Simulation summary

HSE12s gives CaF2-type PtAl₂ (-3.6% uniaxial strain along [001]) a density of electronic states g(E) within roughly 0.2 eV on either side of the Fermi level of 0.337 states/eV per atom, a Fermi velocity averaged over the Fermi surface of 11.49 10⁵ m/s, an elastic strain energy of 10.76 meV/atom and a uniaxial stress σ (positive in tension) of -5.048 GPa.

DFT (PBEsol) predicts that CrGe₂ (I4/mmm) has a density of electronic states g(E) within roughly 0.2 eV on either side of the Fermi level of 0.249 states/eV per atom, a Fermi velocity averaged over the Fermi surface of 2.256 10⁵ m/s, a modulus of rigidity (Hill average) of 127.4 GPa, a Young's modulus (Voigt–Reuss–Hill average) of 302.9 GPa, an elastic stiffness constant C11 of 292.1 GPa and an elastic stiffness constant C12 of 104.1 GPa.

DFT (PBEsol) predicts that Mn₂SnSe₄ (Cmmm) has a density of electronic states g(E) within roughly 0.2 eV on either side of the Fermi level of 0.254 states/eV per atom and a maximum spin magnetic moment on a single atom of 4.107 μ_B.

DFT (PBEsol) predicts that Pt₂Au (I4/mmm) (on the lattice of Pt2Pd) has a density of electronic states g(E) within roughly 0.2 eV on either side of the Fermi level of 1.174 states/eV per atom, a Fermi velocity averaged over the Fermi surface of 3.958 10⁵ m/s, an intraband plasma frequency ω_p (isotropic average) of 6.844 eV, a Drude ħω_p (ab-plane component) of 7.041 eV, a Drude plasma frequency for light polarized along c of 6.433 eV and a mean ρ_0 × λ over crystal directions of 5.800 10⁻¹⁶ Ω m².

HSE06 hybrid DFT predicts that Sr₂Al₃Ge (R3̄m) (on the lattice of Sr2Al3Sn) has a density of electronic states g(E) within roughly 0.2 eV on either side of the Fermi level of 0.362 states/eV per atom.

HSE06 hybrid DFT gives TiZnGa₂ (P4/mmm) a density of electronic states g(E) within roughly 0.2 eV on either side of the Fermi level of 0.226 states/eV per atom and a Fermi velocity averaged over the Fermi surface of 8.268 10⁵ m/s.

MS2 gives Sc₃ZrAs₂ (P4̄m2) (on the lattice of Sc3ZrSb2) a density of electronic states g(E) within roughly 0.2 eV on either side of the Fermi level of 0.802 states/eV per atom.

HSE06 hybrid DFT predicts that L21 MnPd₂In (at 5 GPa) has a density of electronic states g(E) within roughly 0.2 eV on either side of the Fermi level of 0.331 states/eV per atom, a spin polarization ratio near the Fermi energy of -12.96 % and a maximum spin magnetic moment on a single atom of 4.486 μ_B. Measurements on MnPd2In (Fm-3m) at ambient pressure find an ordered moment of 4.3 μB (powder, for Mn, neutron diffraction).

DFT (PBEsol) gives LiInTe₂ (R3̄m) (on the lattice of LiLuTe2) a density of electronic states g(E) within roughly 0.2 eV on either side of the Fermi level of 0.309 states/eV per atom and a Fermi velocity averaged over the Fermi surface of 3.456 10⁵ m/s.

r2SCAN meta-GGA gives MoP₂ (Cmc2₁) (-1% uniaxial strain along [100]) a density of electronic states g(E) within roughly 0.2 eV on either side of the Fermi level of 0.153 states/eV per atom, an elastic strain energy of 1.286 meV/atom and a uniaxial stress σ (positive in tension) of -2.852 GPa.

r2SCAN+SOC predicts that LaZnInGa₂ (Imm2) has a density of electronic states g(E) within roughly 0.2 eV on either side of the Fermi level of 0.234 states/eV per atom.

r2SCAN-L predicts that ThCr2Si2-type LaNi₂As₂ (+1.5% biaxial strain in the (001) plane) has a density of electronic states g(E) within roughly 0.2 eV on either side of the Fermi level of 0.465 states/eV per atom.

optB88-vdW predicts that WGe₂ (I4/mmm) (+1% uniaxial strain along [110]) has a density of electronic states g(E) within roughly 0.2 eV on either side of the Fermi level of 0.322 states/eV per atom, a Fermi velocity averaged over the Fermi surface of 4.355 10⁵ m/s, an elastic strain energy of 1.626 meV/atom and a uniaxial stress σ (positive in tension) of 3.143 GPa.

r2SCAN meta-GGA gives W₃Nb (Pm3̄n) (remark: doubtful) a density of electronic states g(E) within roughly 0.2 eV on either side of the Fermi level of 0.653 states/eV per atom.

rVV10 gives Zr₃Cu₂ (I4/mmm) a density of electronic states g(E) within roughly 0.2 eV on either side of the Fermi level of 0.822 states/eV per atom.

DFT-LDA gives CrNi₂Ag (P4/mmm) a density of electronic states g(E) within roughly 0.2 eV on either side of the Fermi level of 0.875 states/eV per atom and a Fermi velocity averaged over the Fermi surface of 3.091 10⁵ m/s.